rigid-ion Morse (force field) run on akimotoite (MgSiO3) (space group R-3) finished: atomic volume = 9.3 Å^3/atom [experiment: volume = 8.75 Å³/atom (diffraction)]
DFT-PBE run on sphalerite zinc selenide, at 3 GPa finished: atomic volume = 22.5 Å^3/atom [experiment: ZnSe (F-43m) at ambient pressure: volume = 22.55 Å³/atom (diffraction)]
DFT-PBEsol run on NaBi (space group P4/mmm) finished: mean carrier speed at the Fermi energy = 10.23 10⁵ m/s, G_VRH = 17.11 GPa, Hill Young's modulus E_H = 43.61 GPa, elastic tensor component C11 = 82.03 GPa, elastic tensor component C12 = 10.62 GPa, elastic tensor component C13 = 14.62 GPa
HSE06@PBE run on AlBN2 (space group Cm), +0.5% biaxial strain in the (001) plane finished: theoretical electronic band gap = 4.24 eV
PET-OMAD-S (machine-learned potential) run on V2TlS2 (space group I4/mmm) (remark: doubtful: the cell is unstable against strain in DFT) finished: elastic tensor component C11 = 59.52 GPa, elastic tensor component C12 = 121.2 GPa, elastic tensor component C13 = 34.79 GPa, elastic tensor component C33 = 45.37 GPa, elastic tensor component C44 = 21.07 GPa
revPBE run on cubic magnesium stannide, at 3 GPa finished: atomic volume = 25.5 Å^3/atom [experiment: Mg2Sn (Fm-3m) at ambient pressure: volume = 25.73 Å³/atom (diffraction)]
AM05 run on B2 TaMo finished: formation enthalpy = -0.19 eV atom⁻¹
HSE06@PBE run on GaBNP (space group P3m1), +3% biaxial strain in the (0001) plane finished: theoretical lowest direct bandgap = 1.144 eV
rSCAN run on WZ indium phosphide finished: theoretical electronic band gap = 1.09 eV [experiment: InP (P63mc): band gap = 1.42 eV (nanostructure, 300 K, photoluminescence)]
DFT (r2SCAN) run on IrCu (space group P4/mmm) finished: near-Fermi-level density of states (DOS, window half-width ≈ 0.2 eV) = 1.464 states/eV per atom, mean carrier speed at the Fermi energy = 3.572 10⁵ m/s
DFT-PBEsol run on zinc blende gallium arsenide (space group F-43m) finished: G_VRH = 42.95 GPa, Hill Young's modulus E_H = 106.8 GPa, elastic tensor component C11 = 109.1 GPa, elastic tensor component C12 = 49.45 GPa, elastic tensor component C44 = 54.82 GPa, Poisson's ratio ν_H in the Hill approximation = 0.243 [experiment: shear modulus = 46.6 GPa, Young's modulus = 117 GPa, C11 = 118.8 GPa (single crystal, 300 K), C12 = 53.8 GPa (cubic, single crystal), C44 = 59.9 GPa (zincblende, single crystal, 77 K), Poisson's ratio = 0.24]
DFT-PBEsol run on LaIrSi3 (space group I4mm), +2% biaxial strain in the (001) plane finished: phonon-limited in-plane resistivity ρ_ab at 300 K = 29.07 μΩ cm, c-axis electron-phonon resistivity at 300 K = 26.31 μΩ cm, total EPC strength λ = 0.415, electronic MFP λ_e (T = 300 K) = 7.223 nm [experiment: unstrained LaIrSi3 (I4mm): electron–phonon coupling constant = 0.41 (by McMillan's formula)]
DFT-PBEsol run on alpha-zirconium, at 4 GPa finished: atomic volume = 21.6 Å^3/atom [experiment: Zr (P63/mmc) at ambient pressure: volume = 23.28 Å³/atom (diffraction)]
DFT-PBEsol run on scheelite-type potassium pertechnetate finished: theoretical electronic band gap = 3.43 eV
DFT-PBEsol run on B2AsSb (space group P-4m2), +3% biaxial strain in the (100) plane finished: atomic volume = 16.5 Å^3/atom
HSE06@PBE run on SnSiO4 (space group I-4) finished: theoretical electronic band gap = 5.13 eV
DFT-PBEsol run on MgSc3B8 (space group P6/mmm) finished: atomic volume = 9.8 Å^3/atom
DFT-PBEsol run on beta-NiGa finished: atomic volume = 11.9 Å^3/atom [experiment: volume = 12.02 Å³/atom (diffraction)]
DFT-PBEsol run on Rb3LiI4 (space group Pm-3m) finished: calculated density = 3.594 g/cm^3, nearest-neighbor distance averaged over all atoms = 3.544 Å, lattice parameter along the a axis = 7.089 Å, average distance d_avg from Rb to the 6 nearest atoms = 3.544 Å, average distance d_avg from Li to the 6 nearest atoms = 3.544 Å
DFT (LDA) run on diamond-cubic germanium (space group Fd-3m) (remark: doubtful) finished: near-Fermi-level density of states (DOS, window half-width ≈ 0.2 eV) = 0.017 states/eV per atom
DFT (r2SCAN) run on D022 NbPd3 (space group I4/mmm) finished: near-Fermi-level density of states (DOS, window half-width ≈ 0.2 eV) = 0.452 states/eV per atom, mean carrier speed at the Fermi energy = 4.764 10⁵ m/s, in-plane Drude plasma frequency = 4.926 eV, c-axis unscreened plasma energy = 3.660 eV, ab-plane ρ × λ = 11.58 10⁻¹⁶ Ω m², ρ_0λ along c = 18.95 10⁻¹⁶ Ω m²
DFT-PBEsol run on HfZrTiN3 (space group I4mm) finished: near-Fermi-level density of states (DOS, window half-width ≈ 0.2 eV) = 0.342 states/eV per atom, directionally averaged bare plasma frequency = 7.010 eV, in-plane Drude plasma frequency = 8.006 eV, c-axis unscreened plasma energy = 4.386 eV, direction-averaged ρλ = 7.979 10⁻¹⁶ Ω m², ab-plane ρ × λ = 6.332 10⁻¹⁶ Ω m²
DFT-PBEsol run on rock salt yttrium antimonide finished: near-Fermi-level density of states (DOS, window half-width ≈ 0.2 eV) = 0.148 states/eV per atom, directionally averaged bare plasma frequency = 2.717 eV, direction-averaged ρλ = 50.04 10⁻¹⁶ Ω m²
PBE0@PBE run on cubic BAs (space group F-43m), at 9 GPa finished: theoretical lowest direct bandgap = 4.811 eV [experiment: BAs (zinc blende, F-43m) at ambient pressure: smallest direct gap = 4.12 eV (300 K, spectroscopic ellipsometry)]